First-principles data

Calculations on trigonal Cd<sub>2</sub>MnNiS<sub>4</sub> (space group No. 156) (1 + 1 superlattice) with SevenNet-0 (machine-learned potential) yield a bulk modulus B<sub>0</sub> of 51 GPa.
Calculations on monoclinic Zn<sub>4</sub>Se<sub>2</sub>TeS (space group No. 6) (2 + 2 superlattice) with DFT-PBEsol yield a cell volume per atom of 22.8 Å3/atom.
Calculations on a 2D slab of AsSbSe<sub>2</sub>Te (two layers, turned 180°, Se over Te) with PBE+D3(BJ) (remark: doubtful) yield an ionisation energy of 5.20 eV.
Calculations on monoclinic Ge<sub>2</sub>SSe (space group No. 8) with DFT (LDA) (remark: doubtful: the gap is so narrow that the bands may be inverted) yield a hole effective mass (harmonic mean over directions) of 0.269 m_e.
Calculations on orthorhombic FeCoPtNi (space group No. 47) with DFT-PBE yield a DOS near E<sub>F</sub> (about ±0.4 eV) of 0.768 states/eV per atom, a spin polarisation in the vicinity of the Fermi level of -44.90 % and a largest atomic spin magnetic moment of 2.933 μ_B.
With PBE+D3(BJ), we obtain for a 2D slab of VPO<sub>3</sub> (two layers, parallel, O over a deeper O) a centre-to-centre interlayer spacing of 5.726 Å.
Calculations on a sheet of SnSeTe (two layers, turned 180°, Te over Se) with revPBE+D3(BJ) (remark: doubtful) yield an E<sub>vac</sub> − E<sub>F</sub> of 5.16 eV.
With DFT-PBEsol, we obtain for hexagonal GaInO<sub>3</sub> (space group No. 194) a hole effective mass (harmonic mean over directions) of 1.570 m_e.
With GFN1-xTB (tight binding), we obtain for monoclinic Al<sub>2</sub>Ga<sub>2</sub>P<sub>2</sub>AsSb (space group No. 5) (1 + 1 superlattice) a cell volume per atom of 23.1 Å3/atom.
Calculations on monoclinic AgCuNiSn (space group No. 6) (2 + 2 superlattice) with DFT-PBEsol yield a ΔE<sub>f</sub> of 0.00 eV/atom.
Calculations on a 2D slab of tin disulfide (two layers, parallel, S over S) with HSEsol yield a calculated band gap of 2.25 eV.
Calculations on a sheet of HfSTe (two layers, turned 180°, S over Hf) with optB86b-vdW (remark: doubtful) yield an E<sub>vac</sub> − E<sub>F</sub> of 4.81 eV.
With LDA (VWN), we obtain for trigonal Hf<sub>2</sub>S<sub>2</sub>TeSe (space group No. 156) a DOS near E<sub>F</sub> (about ±0.4 eV) of 0.176 states/eV per atom.
Calculations on a 2D slab of bismuth telluride with DFT-HSE06 yield a calculated band gap of 1.51 eV.
With revPBE+D3(BJ), we obtain for a sheet of Sb2Se3 an ionisation energy of 5.30 eV.
Calculations on a 2D slab of InGaSSe (two layers, turned 180°, Se over a hollow) with MACE-MPA-0+D3(BJ) (machine-learned potential) yield an adhesion energy between the two layers of 0.329 J m-2.
With DFT-PBEsol, we obtain for orthorhombic SiGeO<sub>4</sub> (space group No. 51) (2 + 2 superlattice) a conduction-band effective mass of 0.52 m_e.
With DFT-PBEsol, we obtain for tetragonal Cs<sub>2</sub>IBr (space group No. 123) (1 + 1 superlattice) a hole effective mass (harmonic mean over directions) of 0.746 m_e.
In experiments on Ta3Sb (Pm-3n), the volume is 18.24 Å³/atom (diffraction). With DFT (LDA), we obtain for A15 Ta<sub>3</sub>Sb a cell volume per atom of 17.7 Å3/atom.
With DFT-PBEsol, we obtain for a 2D slab of vanadium disulfide (two layers, turned 180°, S over S) a net spin moment of 0.20 μB per atom.
Calculations on orthorhombic FeMnB<sub>2</sub> (space group No. 31) with RPBE (remark: doubtful: it includes the strain energy of another functional's geometry) yield a ΔE<sub>f</sub> of -0.40 eV/atom.
With PET-OMAD-S (machine-learned potential), we obtain for rhombohedral InAlSb<sub>2</sub> (space group No. 160) a cell volume per atom of 31.8 Å3/atom.
With DFT (LDA), we obtain for monoclinic Na<sub>2</sub>Sb<sub>2</sub>S<sub>3</sub>Te (space group No. 8) (remark: doubtful) a highest zone-center phonon frequency of the computed cell of 239.3 cm⁻¹.
Calculations on a 2D slab of lead bromide (two layers, parallel, Br over Pb) with DFT-PBEsol yield an ionisation energy of 6.93 eV.